First-principles data

Q: What does r²SCAN give for a (010) film of Au6Ag5Sn (about 9 Å thick ({11-20} on the underlying hexagonal axes), with Pd for the outermost Ag) (remark: doubtful)?
A: The electronic DOS in a window of about ±0.2 eV centered on the Fermi energy is 0.333 states/eV per atom.

Q: What does PBEsol give for P substituting for Sn (next to 2 Si and 2 Sn) in Sn3Ge8Si in Pmm2 (1 in 12)?
A: The substitutional energy is -0.03 eV.

Q: What does HSE06 give for MnCr3Al4B4 in Cm, #8?
A: The atomic volume is 11.1 Å^3/atom.

In experiments on bulk IrTe2 (C2/m), the band gap is 0 eV (a metal, no gap).
Task: estimate the HSE06 result for the (001) facet of low-temperature triclinic iridium ditelluride (8.5 Å thick).
Answer: calculated VBM–CBM gap 0.00 eV